Simulation summary

rhombohedral ordered Sc<sub>2</sub>Cd<sub>0.5</sub>Zn<sub>0.5</sub>Cu (R-3m, No. 166), -0.75% biaxial strain parallel to (0001)
functional: PBEsol
average volume per atom: 17.9 Å^3/atom

monoclinic WAs<sub>4</sub> (C2/c, No. 15)
functional: SevenNet-0 (machine-learned potential)
remark: doubtful: it relaxed to a cell whose proportions differ from the given one's by over 8%
average volume per atom: 20.0 Å^3/atom

tetragonal Ta<sub>3</sub>Ir<sub>4</sub>Co (P4/mmm, No. 123)
functional: r2SCAN
average volume per atom: 15.2 Å^3/atom

rhombohedral NaBrF<sub>6</sub> (R-3m, No. 166)
functional: LDA
average volume per atom: 12.3 Å^3/atom

monoclinic S (P2<sub>1</sub>/c, No. 14), under 3 GPa
functional: rev-vdW-DF2
average volume per atom: 21.3 Å^3/atom
lab value: S (Fddd) at ambient pressure: volume = 25.76 Å³/atom (298 K, diffraction)

monoclinic C<sub>18</sub>H<sub>16</sub>O<sub>4</sub>S<sub>2</sub> (P2<sub>1</sub>/c, No. 14)
functional: rVV10
average volume per atom: 9.8 Å^3/atom
lab value: volume = 10.39 Å³/atom (293 K, diffraction)

monoclinic Cu<sub>3</sub>AsS<sub>3</sub>Se (Cm, No. 8)
functional: PBEsol
average volume per atom: 18.5 Å^3/atom

orthorhombic ordered Cd<sub>0.4</sub>Hg<sub>0.6</sub>S<sub>0.8</sub>Se<sub>0.2</sub> (Imm2, No. 44)
functional: HSE06
average volume per atom: 26.5 Å^3/atom